First-principles data

At the WC level, LiLuC₂O₆ (R3̄) (remark: doubtful: it includes the strain energy of another functional's geometry) shows a formation energy of -2.20 eV per atom. At the r2SCAN meta-GGA level, Ba₂Sr₂AsSbI₂ (P2/m) (fixed Ba₂Sr₂AsSbBr₂ cell) (remark: without LO-TO splitting) shows a highest zone-center phonon frequency of 155 cm⁻¹. According to optB86b-vdW, Ni₅SiAs (P4/mmm) has a formation energy of -0.35 eV per atom. According to vdW-DF-C09, MgTi₂Sn (P4/mmm) has a volume of 18.4 Å³ per atom. According to GFN1-xTB (tight binding), ordered Ge₀.₁₂₅Si₀.₈₇₅ (Cm) (fixed SnSi₇ cell) has a computed smallest direct gap of 0.747 eV. At the DFT-LDA level, ZrPtGa (P6₃/mmc) (ε_[112̄0] = +1.5%, uniaxial) shows a density of states within about 0.2 eV of the Fermi level of 0.495 states/eV per atom and a uniaxial stress, positive in tension of 3.131 GPa. At the HSE06 hybrid DFT level, Ca₂RhLiN (P4/mmm) shows a computed band gap of 0.00 eV. According to DFT (PBEsol), Zn₂SbTe (P6̄m2) has a computed band gap of 0.00 eV. At the r2SCAN+D3(BJ) level, BiScO₂S (P4mm) shows a mean electron effective mass of 0.32 electron masses. At the DFT (PBEsol) level, beryllia (P6₃/m) shows a volume of 8.1 Å³ per atom. Experiment gives BeO (P63mc) a volume of 6.90 Å³/atom (diffraction). At the rigid-ion Morse (force field) level, ordered Mg₀.₂₅Zn₀.₇₅O (P4̄3m) (ε_[001] = -3%, uniaxial) shows an energy relative to the unstrained cell of 1.176 meV/atom and a uniaxial stress, positive in tension of -0.965 GPa. According to PET-OMat-S (machine-learned potential), TaVMoCu (F-43m) has a longitudinal speed of sound in a polycrystal of 4.498 km/s, a transverse speed of sound in a polycrystal of 1.757 km/s and an elastic Debye temperature of 240.3 K.